Calculated properties

When Al6P5As [P3m1] (at 1 GPa) is calculated with PBE, the theoretical band gap is 1.26 eV.
When Se [Pm-3m] (+3.6% biaxial strain in the (001) plane, other dimensions held) is calculated with PBEsol (remark: doubtful), the average band velocity magnitude at E<sub>F</sub> is 14.90 10⁵ m/s and the ΔE vs. the undeformed cell is 31.36 meV atom⁻¹.
When trigonal Rh<sub>2</sub>Ni [No. 164] is calculated with MACE-MPA-0 (machine-learned potential), the minimum optical phonon frequency ω<sub>min</sub> at the Γ point (imaginary modes negative) is 102.3 cm⁻¹.
When In2Ga2AlSb5 [R3m] (+1.5% biaxial strain in the (0001) plane) is calculated with r2SCAN (remark: without LO-TO splitting), the highest Γ-point phonon frequency is 313 cm⁻¹.
In the lab, Na3OCl (Pm-3m) shows a volume of 18.18 Å³/atom (diffraction). When cubic antiperovskite Na<sub>3</sub>OCl is calculated with PBE+D3, the cell volume per atom is 18.1 Å^3/atom.
Measurements on Fe (Im-3m) find a saturation moment per atom of 2.218 μB (0 K). We ran revPBE on bcc iron [No. 229] and found that its magnetic moment is 2.23 μB/atom.
When rhombohedral ordered ZnS<sub>0.6</sub>Se<sub>0.4</sub> [No. 160] (at 3 GPa) is calculated with r2SCAN+D3(BJ)-ATM, the electron effective mass m* is 0.18 m₀.
We ran PBEsol on HfZrSnGeO8 [Pm] and found that its directionally averaged hole effective mass (harmonic mean) is 1.729 m₀.
When trigonal MgGeNAs [No. 156] (on the lattice of MgGeNSb) is calculated with MACE-MPA-0 (machine-learned potential) (remark: without LO-TO splitting), the highest Γ-point phonon frequency is 609 cm⁻¹.
We ran PBEsol on orthorhombic W<sub>2</sub>MoSi<sub>6</sub> [No. 21] (+0.75% biaxial strain in the (001) plane) and found that its first-shell Si bond distance (max.) is 2.692 Å and its ε<sub>⊥</sub> (normal to the (001) plane) is -0.474 %.
We ran PBEsol on hexagonal Ta<sub>2</sub>NbN<sub>3</sub> [No. 189] and found that its DOS within ~0.4 eV of E<sub>F</sub> is 0.081 states/eV per atom.
We ran PET-MAD-S 1.6 (machine-learned potential) on monoclinic SnGeBi<sub>2</sub>Te<sub>5</sub> [No. 8] (+1.2% uniaxial strain along [100]) and found that its ΔE vs. the undeformed cell is 0.681 meV atom⁻¹ and its tension-positive uniaxial stress is 0.541 GPa.
We ran PET-MAD-S 1.6+D3(BJ) (machine-learned potential) on fluorite-type silica (at 8 GPa) and found that its H − H(Pa-3) is 838.2 meV atom⁻¹.
When orthorhombic AuIn<sub>4</sub> [No. 68] (+2% biaxial strain in the (010) plane, other dimensions held) is calculated with LDA, the DOS within ~0.2 eV of E<sub>F</sub> is 0.405 states/eV per atom.
We ran PET-OMAD-S (machine-learned potential) on monoclinic In<sub>3</sub>Al<sub>3</sub>NSb<sub>5</sub> [No. 6] and found that its minimum optical phonon frequency ω<sub>min</sub> at the Γ point (imaginary modes negative) is -206.6 cm⁻¹.
When HfWO4 [Cmmm] is calculated with r2SCAN, the DOS within ~0.2 eV of E<sub>F</sub> is 0.685 states/eV per atom.
We ran HSE06@PBE on a nanosheet of BiSb<sub>3</sub>Se<sub>6</sub> and found that its theoretical band gap is 1.03 eV.
We ran PBE+D3(BJ) on monoclinic AuGaCl<sub>4</sub> [No. 12] and found that its ⟨d⟩ from the Au site to its 6 NNs is 2.769 Å.
We ran MACE-MPA-0 (machine-learned potential) on hexagonal Sc<sub>2</sub>TiN<sub>2</sub>O<sub>2</sub> [No. 187] and found that its minimum optical phonon frequency ω<sub>min</sub> at the Γ point (imaginary modes negative) is -159.2 cm⁻¹.
Experiment gives unstrained GaSb (F-43m) a = 6.096 Å (300 K) and a density of 5.6137 g/cm³ (single crystal, 298 K). When zinc-blende gallium antimonide (+1% uniaxial strain along [111]) is calculated with PBE, the lattice constant a is 6.224 Å, the density ρ is 5.277 g/cm^3, the average nearest-neighbor distance is 2.692 Å, the shortest bond length from Sb to its first coordination sphere is 2.692 Å, the first-shell Sb bond distance (max.) is 2.704 Å and the average Poisson strain is -0.189 %.
We ran PBEsol on WMoO6 [P21] (+0.8% biaxial strain in the (001) plane) and found that its ΔE vs. the undeformed cell is 0.827 meV atom⁻¹ and its avg. in-plane stress (+ = tension) is 1.079 GPa.
When tetragonal S<sub>2</sub>MoO<sub>9</sub> [No. 123] is calculated with PET-MAD-S 1.6 (machine-learned potential), the cell volume per atom is 11.1 Å^3/atom.
When orthorhombic PdNiGe<sub>2</sub> [No. 26] (-0.75% uniaxial strain along [010]) is calculated with PBEsol, the lattice constant a is 3.472 Å, the unit-cell edge length b is 5.964 Å, the unit-cell edge length c is 5.568 Å, the density ρ is 8.942 g/cm^3, the average nearest-neighbor distance is 2.390 Å and the shortest bond length from Ge to its first coordination sphere is 2.364 Å.
We ran HSE03 on trigonal ordered Cd<sub>0.5</sub>Hg<sub>0.5</sub>S [No. 156] (+2% uniaxial strain along [11-20]) and found that its theoretical minimum direct band gap is 0.874 eV.